First-principles data

hcp Co; r2SCAN (remark: without LO-TO splitting); highest-frequency Γ mode without LO–TO splitting: 120 cm-1
O₄SiTi (P6₃, hexagonal); PBEsol; CBM effective mass: 2.77 m0
TaVC2 (P4/mmm); PBE; DOS within ~0.2 eV of E_F: 0.511 states/eV per atom; mean Fermi speed: 5.123 10⁵ m/s; VRH shear modulus G: 214.1 GPa; VRH-averaged elastic modulus E: 521.5 GPa; elastic constant C11: 587.8 GPa; elastic constant C12: 220.3 GPa
zincblende BP (F-43m, cubic), (001)-plane biaxial strain: +1.6%; PBE; total energy per atom referenced to zero strain: 6.794 meV atom⁻¹; ⟨σ_∥⟩ (tension positive): 5.769 GPa
GaLiMg₆O₈ (P4/mmm, tetragonal), uniaxial strain ε = -1% along [110]; PBE; atomic volume: 9.4 Å3/atom
Al₂B₃Cs₃Nb (P-62m, hexagonal); PBEsol; DOS within ~0.2 eV of E_F: 0.981 states/eV per atom
InTe (Fm-3m); PBEsol; atomic volume: 29.2 Å3/atom [lab value: volume = 29.22 Å³/atom (diffraction)]
Zr3CN2 (C2/m), +3.6% shear strain between [001] and [010]; WC; DOS within ~0.4 eV of E_F: 0.287 states/eV per atom
cubic perovskite SrNbO3 (Pm-3m), +2.4% biaxial strain in the (001) plane; PBE (remark: doubtful); total energy per atom referenced to zero strain: 15.11 meV atom⁻¹
B1 AgCl, (110)-plane biaxial strain: -1.5%; PBE (remark: without LO-TO splitting); highest-frequency Γ mode without LO–TO splitting: 112 cm-1 [lab value: unstrained AgCl (Fm-3m): highest zone-centre phonon = 119 cm⁻¹ (25 K, far-infrared reflection)]
Hf₃N₈Sn₃ (R3, rhombohedral); PBEsol; CBM effective mass: 0.27 m0
MoO₆V₃ (R3, rhombohedral), (0001)-plane biaxial strain: +2.4%; r2SCAN; strain perpendicular to the (0001) plane: -2.957 %
CdO₂Sn (P4mm, tetragonal); HSE06@PBE; calculated energy band gap: 1.06 eV
ordered Ga₀.₃₇₅Al₀.₆₂₅N (P3m1, trigonal), P3m1 configuration, 12% heteroatomic pairs; WC (remark: doubtful: it includes the strain energy of another functional's geometry); total energy with respect to the P3m1 configuration with 38% unlike-atom pairs: -0.390 meV atom⁻¹
Cs₆S₆SnZn (Cm, monoclinic), +2.4% equibiaxial strain in (100), other strain components zero; PBEsol+D3(BJ); calculated direct band gap: 1.929 eV
Bi₂S₃Sb₂SeTe₂, two-dimensional crystal; PBEsol; calculated energy band gap: 1.03 eV
OSZr (I-4m2, tetragonal); PBEsol; atomic volume: 18.7 Å3/atom [lab value: OSZr (P213): volume = 15.40 Å³/atom (diffraction)]
MgPbS₂ (P-4m2, tetragonal); PBEsol; theoretical density: 4.362 g/cm3; average nearest-neighbor distance: 2.560 Å; a-axis length: 4.233 Å; c-axis length: 6.282 Å; ⟨d_NN⟩ (Pb site, 4-fold coordination): 2.816 Å
HfZrTiN3 (C2/m), +1% biaxial strain in the (001) plane; PBEsol; DOS within ~0.4 eV of E_F: 0.313 states/eV per atom; total energy per atom referenced to zero strain: 3.254 meV atom⁻¹; ⟨σ_∥⟩ (tension positive): 4.848 GPa
InNaO₂ (R-3m, rhombohedral), (0001)-plane biaxial strain: +2.4%; PBEsol (remark: doubtful); directionally averaged hole effective mass (harmonic mean): 3.232 m0
Ag₂P₂Y (I4/mmm, tetragonal); SevenNet-l3i5 (machine-learned potential) (remark: without LO-TO splitting); highest-frequency Γ mode without LO–TO splitting: 335 cm-1
GaO₃Sc (Cm, monoclinic), shear strain of +5.4% between the [001] and [010] directions; PBEsol; CBM effective mass: 0.41 m0
KLiO₆Ta₂ (C2, monoclinic), (010)-plane biaxial strain: +1%; PBEsol (remark: doubtful); directionally averaged hole effective mass (harmonic mean): 1.605 m0
MoSTe (R3m), -1.5% biaxial strain in the (0001) plane; PBE+D3(BJ); a-axis length: 3.273 Å; c-axis length: 19.26 Å; theoretical density: 7.128 g/cm3; average nearest-neighbor distance: 2.504 Å; shortest Mo–neighbor distance in the first coordination shell: 2.405 Å; maximum distance from Mo to its first-shell neighbors: 2.701 Å